Calculated properties

half-Heusler titanium nickel tin, under biaxial strain of +2.25% in the (001) plane | SevenNet-0+D3(BJ) (machine-learned potential) | V/N 17.2 Å³ per atom; vs measured: unstrained TiNiSn (F-43m): volume = 17.47 Å³/atom (diffraction)
β-sodium thiophosphate | MACE-MPA-0+D3(BJ) (machine-learned potential) | V/N 20.3 Å³ per atom; vs measured: Na3PS4 (P-421c): volume = 21.44 Å³/atom (300 K, diffraction)
Co3NiSi4 (R3, no. 146) | GFN1-xTB (tight binding) | V/N 11.7 Å³ per atom
Ti2HfTa2Si5 (R3m, no. 160) | PET-OMAD-S (machine-learned potential) | V/N 16.7 Å³ per atom
hexagonal Fe2Ge | MACE-MPA-0 (machine-learned potential) | V/N 12.3 Å³ per atom
FeNiCdPb (P4mm) | SevenNet-l3i5 (machine-learned potential) | V/N 17.4 Å³ per atom
ZrPtP2Cl2 (Pm) | PBE+D3(BJ) | V/N 20.8 Å³ per atom
Ga4SiO8 (C2/m, no. 12), at p = 1.5 GPa | r2SCAN meta-GGA | V/N 10.4 Å³ per atom
AlGa3O6 (R3), -1.5% biaxial strain in the (0001) plane | GFN1-xTB (tight binding) | V/N 10.1 Å³ per atom
SnTiN2 (R-3m, no. 166), at p = 5 GPa | PET-OMAD-S (machine-learned potential) | V/N 11.7 Å³ per atom
TiNbGe2 (Amm2, no. 38), under biaxial strain of -0.75% in the (100) plane | GGA-PBEsol | V/N 16.0 Å³ per atom
spinel cadmium gallate (Fd-3m, no. 227) | r2SCAN meta-GGA | V/N 11.5 Å³ per atom